First-principles data

Task: estimate the G₀W₀@HSE06 result for K3Ta2AsS11 [Cc, #9] (structure relaxed at the r²SCAN level).
Answer: calculated Eg^dir 3.64 eV
Measurements on it find an optical gap of 2.21 eV (powder, electronic absorption spectroscopy).

Q: What does optB88-vdW give for Os2Si3 [Pbcn]?
A: The calculated Eg^dir is 0.81 eV.
When it is measured, the band gap is 2.3 eV (direct, approximate).

Q: What does G₀W₀@r2SCAN, plus r2SCAN's shift by spin-orbit coupling give for CsBa2SnS4Cl [P21/c] (on the r2SCAN+rVV10 structure)?
A: The calculated Eg^dir is 4.49 eV.

Task: estimate the G₀W₀@r2SCAN result for K2PdSe10 [Pbam, #55] (at the r2SCAN+rVV10 geometry).
Answer: calculated Eg^dir 1.77 eV

Q: What does HSE06 give for H-form phosphoric anhydride?
A: The calculated Eg^dir is 7.94 eV.

Task: estimate the HSEsol result for orthorhombic diruthenium trisilicide.
Answer: calculated Eg^dir 1.09 eV
When it is measured, the band gap is 1.04 eV (orthorhombic, single crystal).

Task: estimate the DD-RSH-CAM with spin-orbit coupling result for aluminium antimonide [F-43m, #216] (at the r2SCAN+rVV10 geometry).
Answer: calculated Eg^dir 2.22 eV
Measurements on it find a smallest direct gap of 2.2 eV.

Q: What does HSE06 give for scandium orthoaluminate perovskite?
A: The calculated Eg^dir is 6.77 eV.

Q: What does B3LYP give for pentasilver orthoperiodate [R-3c, #167] (structure relaxed at the r²SCAN level)?
A: The calculated Eg^dir is 1.54 eV.
Experiment gives Ag5IO6 (R-3c) a band gap of 1.4 eV (optical).

Task: estimate the HSE06 result for Tl3AsS4 fangite.
Answer: calculated Eg^dir 2.71 eV
Measurements on it find a band gap of 1.8 eV.

Task: estimate the G₀W₀@r2SCAN result for chalcopyrite lithium indium ditelluride (at the r2SCAN+rVV10 geometry).
Answer: calculated Eg^dir 2.75 eV
Experimentally, it has a band gap of 1.5 eV (tetragonal, direct).

Q: What does HISS give for rocksalt rubidium bromide (at the r2SCAN+rVV10 geometry)?
A: The calculated Eg^dir is 6.06 eV.
In the lab, it shows a band gap of 7.2 eV (NaCl structure).

Q: What does LDA give for cubic CsPbCl3 [Pm-3m]?
A: The calculated Eg^dir is 1.53 eV.

Q: What does r2SCAN+D4 give for cadmium ferrite (CdFe2O4)?
A: The calculated Eg^dir is 1.52 eV.
Measurements on CdFe2O4 (alloy, Fd-3m) find a smallest direct gap of 2.1 eV (film, 130 nm, optical absorption).

Task: estimate the GGA-PBEsol result for arsenic anhydride [P212121, #19].
Answer: calculated Eg^dir 1.73 eV

Q: What does r2SCAN+D4 give for monoclinic neodymium(III) phosphate (remark: 4f levels left out)?
A: The calculated Eg^dir is 6.45 eV.